| Crystal | Symmetry | System | Theory | Remark | Calculated band-gap energy [eV] | experimental value |
|---|---|---|---|---|---|---|
| ordered InP0.25As0.25Sb0.5 | Pmm2 | +1% biaxial strain in the (001) plane | DFT-r2SCAN | doubtful: the gap is so narrow that the bands may be crossed or inverted | 0.04 | - |
| LaRh2PdB | P4/mmm | - | DFT-HSE06 | - | 0.00 | - |
| VPd2 | Immm | - | DFT (LDA) | - | 0.00 | - |
| ZrNbAl6 | C2/m | - | TM | - | 0.00 | - |
| Rb2LiInF6 | Fm-3m | - | HSE12 | - | 8.45 | - |
| AgSnGaF6 | P312 | - | DFT-HSE06 | - | 4.19 | - |
| 1T-PdSe2 | - | -2% uniaxial strain along [0001] | DFT-HSE06 | - | 0.00 | unstrained PdSe2 (Pbca): band gap = 0.4 eV (powder, resistivity) |
| Hf3MoSe5Te3 | P3m1 | - | HISS+SOC | - | 0.00 | - |
| Na6OTe2 | P-3m1 | - | vdW-DF3-opt2 | - | 1.36 | - |
| MgMo2O4 | Fd-3m | - | WC | - | 0.00 | - |
| PdTe5 | P2/m | +3.6% shear strain between [100] and [010] | DFT-HSE06 | - | 0.00 | - |
| KHClI | Pm | at 4 GPa | DFT-HSE06 | - | 4.64 | - |
| Ta2AgPdAl2 | C2/m | - | DFT-HSE06 | - | 0.00 | - |
| cubic CaZrF6 | - | +2.4% biaxial strain in the (001) plane, other dimensions held | DFT-HSE06 | - | 9.08 | - |
| PdAgO2 | Pmmm | - | DFT-HSE06 | - | 0.00 | - |
| HfRu2In | P4/mmm | - | DFT-PBEsol | - | 0.00 | - |
| IrCd2 | Fm-3m | - | N12 | - | 0.00 | - |
| CsNbO3 | R3m | - | GLLB-SC | - | 5.50 | - |
| PbCd2ZnSe4 | Pm | +1.2% biaxial strain in the (001) plane | DFT-HSE06 | - | 1.15 | - |
| ZrAuIn | Cmcm | - | DFT-HSE06 | - | 0.00 | - |
| Cs2NiPdCoS4 | C2/m | - | DFT-HSE06 | - | 2.25 | - |
| Cu2InBTe2Se2 | P1 | - | HSEsol | - | 1.61 | - |
| Hg2CdSeTe2 | Imm2 | at 3 GPa | r2SCAN+rVV10+SOC | - | 0.00 | - |
| perovskite LaYO3 | - | -1.2% biaxial strain in the (001) plane | DD-r2SCANH | - | 7.29 | - |
| PtH2Br2 | Cmmm | - | HSE06+D3(BJ) | doubtful | 0.42 | - |
| Na2PbI4 | Cmmm | +2.4% biaxial strain in the (001) plane | WC | - | 2.87 | - |
| InAlBP3 | Pmn21 | - | DFT-HSE06 | - | 1.20 | - |
| Ru2CoAl4 | R-3m | +2% uniaxial strain along [11-20] | SOGGA | - | 0.00 | - |
| MgPb2S2Se | I4/mmm | at 2 GPa | DFT-HSE06 | - | 1.51 | - |
| scheelite-type BaWO4 | I41/a | -1% biaxial strain in the (001) plane | DFT-PBEsol | - | 4.72 | - |
| K2TeBr6 | I4/m | - | DFT-HSE06 | - | 2.90 | K2TeBr6 (P21/c): optical gap = 2.17 eV (optical) |
| SrMg3S4 | P4/mmm | - | LC-ωPBE | - | 8.40 | - |